DFT results

r²SCAN predicts that bixbyite In2O3 in Ia-3 has a net magnetic moment μ of 0.00 Bohr magnetons per atom. the study of doping limits (r2SCAN, against HSE06's band edges) predicts that AgMg$_2$AlS$_4$ in I$\bar{4}$2m has an E$_C$ − E$_F$ at the n-type doping limit of 1.12 eV and a VBM-referenced Fermi energy at the hole-doping limit of 0.74 eV. DD-r2SCANH with spin-orbit coupling gives Cs$_5$AsS$_4$Cl$_2$ in Amm2 a smallest vertical gap relative to the band gap E$_g$, both from DD-r2SCANH of 0.03 eV. r²SCAN predicts that Ba$_8$V$_7$O$_{22}$ in R$\bar{3}$m has a net magnetic moment μ of 0.03 Bohr magnetons per atom. HSE06 predicts that BaPd2S4 in P21/m has a theoretical smallest direct band-gap energy E$_g$,dir of 2.00 eV and a theoretical electronic band gap E$_g$ with SOC included of 1.79 eV. r²SCAN predicts that Pt$_9$Ag$_{17}$Sn in R3m has an enthalpy of formation of -0.06 eV atom⁻¹. r2SCAN+U+rVV10, without spin-orbit coupling, at 300 K predicts that Gd$_2$Mo$_3$O$_{12}$ in C2/c has an electron DOS mass of 3.03 m₀ and a m*$_{DOS}$,h of 10.21 m₀. r²SCAN predicts that a (210)-oriented surface of Sc$_3$PN in Pnma has a surface formation energy of 1.66 J m-2. r²SCAN predicts that Zr6NiTe2 in P-62m has a bulk modulus B$_0$ of 121 GPa. r²SCAN predicts that ErCoGe2 in Cmcm (remark: 4f moments left out) has a net magnetic moment μ of 0.00 Bohr magnetons per atom. r²SCAN gives Hf5ZrC6 in C2/m a net magnetic moment μ of 0.00 Bohr magnetons per atom. r2SCAN+D4 predicts that the (110) surface of Bi2TeSe6 in C2/m has a surface formation energy of 0.15 J m-2. r2SCAN+rVV10 predicts that In$_2$Ga$_4$O$_9$ in P$\bar{1}$ has a net magnetic moment μ of 0.00 Bohr magnetons per atom. RPBE gives Ta7NbW4 in Immm (slab: large) (remark: +1.51 eV on another face) a RPBE adsorption energy of H relative to that of N of 1.173 eV. an estimate of Ce³⁺'s light (PBEsol ΔSCF and a learned potential's force constants, scaled to measurement) gives Ba$_5$Si$_8$O$_{21}$ in C2/c a predicted energy of the 5d–4f luminescence of Ce³⁺ of 3.79 eV. r²SCAN predicts that Hf3SnO8 in P2 has an electronic dielectric constant of 4.32, a wavenumber of the lowest optical phonon at the Γ point of 109 cm⁻¹ and a maximum zone-center phonon frequency with LO-TO splitting of 774 cm⁻¹. r²SCAN gives the (110) surface of Nb3P in P42/n a surface formation energy of 1.99 J m-2. r²SCAN gives a (010)-oriented surface of BaB$_4$Se$_7$ in Pmn2$_1$ a surface formation energy of 0.35 J m-2. r²SCAN predicts that Pd$_8$Au$_2$Te in C2/m has a shear modulus μ of 33 GPa and a tensile modulus of 94 GPa. HSE06 gives CaCrO4 in I41/amd a V/N of 13.7 Å3/atom. When it is measured, the volume is 13.89 Å³/atom (diffraction). r²SCAN gives Zr$_4$CuAl in P4/mmm a V/N of 20.0 Å3/atom. r2SCAN+rVV10 predicts that Zr$_2$Ge in I4/mcm has a bulk modulus B$_0$ of 130 GPa. r2SCAN+rVV10 gives the (101) surface of ScGe in Cmcm a surface formation energy of 1.28 J m-2. RPBE gives the (001) surface of Pd5ZnS in P4/mmm an O adsorption energy (RPBE) of 1.32 eV, an adsorption energy of OH calculated with the RPBE functional of 0.90 eV and a RPBE adsorption energy of O relative to that of OH of 0.42 eV. r2SCAN+rVV10 gives ScZr2In in P4/mmm a V/N of 22.2 Å3/atom. the study of doping limits (r2SCAN+rVV10, against HSE06's band edges) gives Cd$_2$ZnSe$_3$ in Cc an E$_C$ − E$_F$ at the n-type doping limit of -0.63 eV and a VBM-referenced Fermi energy at the hole-doping limit of -0.25 eV. r²SCAN gives Zr$_6$ZnN in R$\bar{3}$ a theoretical band gap E$_g$ of 0.00 eV. r2SCAN+D4 predicts that TaWSe$_4$ in P$\bar{6}$m2 has a shear modulus μ of 26 GPa and a tensile modulus of 66 GPa. HSE06 gives RbAs3O8 in C2/c an enthalpy of formation of -1.34 eV atom⁻¹. r²SCAN gives a (101)-oriented surface of Ca$_3$PtZn$_2$ in Pnma a surface formation energy of 0.54 J m-2. PBEsol predicts that half-Heusler LaPtBi in F$\bar{4}$3m has a shear modulus μ of 37 GPa and a tensile modulus of 97 GPa. r²SCAN predicts that FeIr$_3$Al$_4$ in P4/mmm has a V/N of 12.9 Å3/atom.